First-principles data

6H-zinc sulfide [P63mc], input structure: variant 2 in space group P63mc
functional: PBEsol
cell volume per atom: 19.0 Å³ per atom
observed: ZnS (8-layer polytype, P63mc): volume = 19.71 Å³/atom (diffraction)